Simulation summary

Compound & Symmetry & System & Method & Remark & Result & measured \\
\hline
Nb2C & Pnma & - & optB88-vdW & - & density of states N(E) averaged over approximately EF ± 0.4 eV 0.506 states/eV per atom & - \\
Si7C & P-43m & - & PBE & - & theoretical density 2.462 g/cm³; average nearest-neighbor distance 2.142 angstrom; unit-cell parameter a 5.201 angstrom; mean C–neighbor distance (4 nearest neighbors) 2.024 angstrom; mean Si–neighbor distance (4 nearest neighbors) 2.293 angstrom & - \\
CdMgS2 & P3m1 & - & r2SCAN+D4 & - & V/N 24 Å³ per atom & - \\
ZnSiCS & R3m & - & PBEsol & - & harmonic mean of the directional hole effective masses 0.478 mₑ; Voigt–Reuss–Hill shear modulus 84.38 GPa; Young's modulus E in the Hill approximation 210.1 GPa; elastic stiffness c11 266.7 GPa; elastic stiffness c12 66.90 GPa & - \\
Nb2As3P (100) & C2/m & film 13.8 angstroms in thickness & PBE & - & surface energy 1.0 J/m2 & - \\
MoNbN2 & Pmm2 & C-for-N substitution (CN) (next to 2 Mo and 4 Nb), doped with 25% carbon & LDA (VWN) & - & density of states N(E) averaged over approximately EF ± 0.4 eV 0.256 states/eV per atom & - \\
2H delafossite AlCuO2 & - & neutral O vacancy (VO), supercell of 32 atoms & PBEsol & - & average outward relaxation of the first-neighbor shell around the defect -0.100 angstrom; largest host-atom relaxation distance 0.360 angstrom & - \\
PbCaS2 & R-3m & - & PBEsol & - & V/N 24 Å³ per atom & - \\
Al3InAsP3 & Cm & - & PBEsol & - & mean P–neighbor distance (4 nearest neighbors) 2.417 angstrom; mean As–neighbor distance (4 nearest neighbors) 2.484 angstrom & - \\
SnGeSe4 & - & atomically thin sheet & PBEsol & - & unit-cell parameter a 3.688 angstrom; b 6.394 angstrom; average nearest-neighbor distance 2.590 angstrom; z_max − z_min of the atomic positions 3.121 angstrom; mean Se–neighbor distance (3 nearest neighbors) 2.631 angstrom & - \\
Si3CGe2 (100) & I-4m2 & film 5.4 angstroms in thickness & rev-vdW-DF2 & - & density of states N(E) averaged over approximately EF ± 0.2 eV 0.427 states/eV per atom & - \\
MoWSe2Te2 & P-6m2 & P-for-Se substitution (PSe), doped with 12.5% phosphorus & rev-vdW-DF2 & - & unit-cell parameter a 3.413 angstrom; cell length c 13.40 angstrom; ⟨dNN⟩ (dopant site, 3-fold coordination) 2.447 angstrom; relative change in volume per atom -1.516 % & - \\
ferroelectric orthorhombic HfO2 & - & neutral Hf vacancy (VHf), Hf-rich environment, 24 atoms per supercell & PBEsol & - & formation energy E_f 16.5 eV & - \\
MoTiS4 & Cm & - & PBE+D3(BJ) & - & unit-cell parameter a 11.71 angstrom; b 3.200 angstrom; cell length c 5.631 angstrom; theoretical density 4.347 g/cm³; average nearest-neighbor distance 2.396 angstrom; β (conventional cell) 99.77 ° & - \\
LaSi2TaO8 & I-4m2 & neutral La vacancy, 48-atom cell, from the pure elements & vdW-DF-cx & doubtful: it includes the strain energy of another functional's geometry & formation energy E_f 14.3 eV & - \\
wolframite-type TaScO4 (001) & - & film 7.7 angstroms in thickness & PBE & - & E_vac − E_VBM 6.5 eV & - \\
MoReS2Se2 & C2/m & - & PBE+D3(BJ) & - & unit-cell parameter a 25.41 angstrom; b 3.167 angstrom; cell length c 5.519 angstrom; theoretical density 7.723 g/cm³; average nearest-neighbor distance 2.426 angstrom; β (conventional cell) 102.4 ° & - \\
Al2PAs & R3m & neutral As vacancy (VAs), biaxially strained by +1.2% in the (0001) plane ({111} in cubic notation), cell of 52 atoms & PBEsol & - & average outward relaxation of the first-neighbor shell around the defect -0.272 angstrom; largest host-atom relaxation distance 0.356 angstrom & - \\
rock-salt MgS & Fm-3m & As substituting for S, 1 in 27 & PBE+D3 & - & cell spin magnetic moment 1 μB; highest spin moment of any atom 0.637 μB & - \\
BiSb3Se6 & - & neutral Se vacancy (VSe) (site 4 of 6) in a sheet, supercell of 20 atoms & LDA & - & electron work function 4.8 eV & - \\
Mo4S3Se4Te & P3m1 & neutral S vacancy (VS) (site 1 of 3), 36-atom supercell, referenced to the pure elements & PET-OMat-S (machine-learned potential) & doubtful: it includes the strain energy of another functional's geometry & formation energy E_f 3.0 eV & - \\
C14 Laves phase Au2K & P6_3/mmc & - & PBE & - & V/N 24 Å³ per atom & volume 22.34 Å³/atom (diffraction) \\
SnCa2O4 & Pbam & - & PBE+D3 & - & V/N 13 Å³ per atom & volume 13.02 Å³/atom (diffraction) \\
Al3Ga3As5Sb & P3m1 & Si-for-Ga substitution (SiGa) (next to 1 As and 3 Sb), doped with 16.7% silicon & r2SCAN & - & unit-cell parameter a 4.073 angstrom; cell length c 19.86 angstrom; ⟨dNN⟩ (dopant site, 4-fold coordination) 2.512 angstrom; relative change in volume per atom -0.011 % & - \\
HfGeSi4N8 & I-4 & neutral H in an interstitial position (H(i)), 28-atom supercell, referenced to the pure elements & PBE & doubtful: it includes the strain energy of another functional's geometry & formation energy E_f 1.4 eV & - \\
BiSb3Se4Te2 & Pm & atomically thin sheet, layer number N = 1 & PBE+D3(BJ) & - & E_vac − E_VBM 5.5 eV & - \\
Li3Sb & Fm-3m & - & PBEsol & - & unit-cell parameter a 6.492 angstrom; theoretical density 3.461 g/cm³; average nearest-neighbor distance 2.811 angstrom; shortest interatomic distance 2.811 angstrom & a = 6.572 Å (β, BiF3 type), density 3.29 g/cm³ (β) \\
FeMgF4 & - & film with its surfaces parallel to the (100) planes, ~10 Å thick ({110} of the parent tetragonal lattice) & revPBE & - & highest spin moment of any atom 3.727 μB & - \\
Zn2HgCdS4 (11-20) & P3m1 & film 3.9 angstroms in thickness & PBEsol & - & E_vac − E_CBM 3.7 eV & - \\
AgSbBr4 & P2/m & - & PBE+D3(BJ) & - & average layer-to-layer distance 6.238 angstrom & - \\
SnZrSe4 (110) & Imma & film 5.4 angstroms in thickness & MS2 & - & calculated direct band gap 1.120 eV & - \\
SnInAg2 & P4/mmm & neutral In vacancy (VIn), supercell of 32 atoms & LDA & doubtful & density of states N(E) averaged over approximately EF ± 0.4 eV 0.355 states/eV per atom & - \\